First-principles data

formula & space group & case & method & volume [Å³/atom] & experiment \\
\hline
Au1 Cd2 K1 & R3m, rhombohedral & - & r2SCAN & 30.7 & - \\
Ag3 Ge1 Te4 & Pm-3m, cubic & - & r2SCAN+rVV10 & 24.6 & - \\
Mo1 Ti3 V1 & P2_1/m, monoclinic & spin-unpolarized & r2SCAN & 15.9 & - \\
Cr2GaC MAX phase & P6_3/mmc, hexagonal & - & LDA & 10.5 & - \\
Hg1 Zr1 & P4/mmm, tetragonal & - & r2SCAN & 21.4 & volume = 20.65 Å³/atom (diffraction) \\
Hf3 La2 O9 & C2/m, monoclinic & - & r2SCAN+rVV10 & 14.4 & - \\
Au2 Pd3 Y1 & P6/mmm, hexagonal & - & r2SCAN & 18.7 & - \\
Ba15 Hf1 O48 Ti12 Zr4 & P1, triclinic & - & r2SCAN & 13.5 & - \\
Ga1 In1 Te4 Zn1 & I-4, tetragonal & - & r2SCAN+rVV10 & 31.8 & - \\
Li1 Te10 Ti5 & P-1, triclinic & - & r2SCAN+rVV10 & 26.7 & - \\
Ca1 O4 Pd3 & Pm-3n, cubic & - & r2SCAN & 12.0 & volume = 11.86 Å³/atom (diffraction) \\
Cs1 Dy1 Hg1 Te3 & Cmcm, orthorhombic & - & r2SCAN+rVV10 & 36.5 & - \\
Ge1 N2 Sr2 & P4_2/mbc, tetragonal & spin-unpolarized & r2SCAN & 18.6 & Ge1 N2 Sr2 (P42/mbc): volume = 18.74 Å³/atom (diffraction) \\
ordered Ba0.0625Sr0.9375O & Im-3m, cubic & - & r2SCAN+rVV10 & 17.2 & - \\
Ti2V2SiC3 & P63/mmc & - & r2SCAN & 10.7 & - \\
Al4 Ba1 Mg8 & I4/mmm, tetragonal & - & r2SCAN & 22.4 & - \\
Al8 Sn1 & I4/mmm, tetragonal & - & r2SCAN & 17.1 & - \\
Ga3 Mg1 Tb1 & I-4m2, tetragonal & - & r2SCAN & 19.7 & - \\
Mn3Ni12Cu & P4/mmm & - & r2SCAN & 11.0 & - \\
Cu1 Hf2 K1 Se5 & Cmcm, orthorhombic & - & r2SCAN & 25.8 & - \\
Bi1 C1 Lu2 & P6_3/mmc, hexagonal & - & r2SCAN & 20.9 & - \\
MnNbO4 & P-1 & - & r2SCAN & 11.0 & - \\
Al2 Ba1 O7 Sb2 & R32, rhombohedral & - & r2SCAN+rVV10 & 16.9 & - \\
FeSn2 & Fddd & - & r2SCAN & 19.7 & FeSn2 (I4/mcm): volume = 18.97 Å³/atom (diffraction) \\